Simulation summary

Crystal  Space group  Case  Theory  Remark  Result  measured
Mg2YBiO6  R3  -  SevenNet-l3i5 (machine-learned potential)  -  ΔEf -2.27 eV atom⁻¹  -
Nb5CoSi2  P-4m2  -  optB86b-vdW  -  electronic DOS in a window of about ±0.2 eV centered on the Fermi energy 0.721 states/eV per atom  -
BaAs2Cl8  #12  -  rev-vdW-DF2  -  ΔEf -1.24 eV atom⁻¹  -
VBSe  #166  -  MS-B86bl  doubtful: it includes the strain energy of another functional's geometry  ΔEf -0.72 eV atom⁻¹  -
ScAl2Ga6  P6/mmm  -  DFT-r2SCAN  -  electronic DOS in a window of about ±0.2 eV centered on the Fermi energy 0.399 states/eV per atom  -
CrSc3N4  #13  -  DFT-PBEsol  not the ground state  magnetization M 0.33 μ_B/atom  -
Hg7MgS4Se4  #156  (11-20)-plane biaxial strain: +2.4%  DFT-r2SCAN  -  strain energy 6.804 meV per atom; avg. in-plane stress (+ = tension) 1.725 GPa  -
LuCr2AlO6  R3  on the lattice of ScCr2AlO6  DFT-HSE06  -  calculated energy band gap 4.34 eV  -
Na4HgP2  R-3m  -  DFT-r2SCAN  -  atomic volume 26.0 Å³ per atom  volume = 26.32 Å³/atom (diffraction)
MnCdS2  #8  -  DFT-PBEsol  -  electron effective mass m* 0.25 m0  -
PbRb2Te2  #72  +1.5% (001) biaxial strain, out-of-plane dimension fixed  ωB97X  -  calculated energy band gap 5.38 eV  -
Bi4Se3Te3  R3m  +2.4% uniaxial strain along [11-20]  BEEF-vdW  -  strain energy 2.986 meV per atom; applied uniaxial stress (σ > 0 for tension) 1.160 GPa  -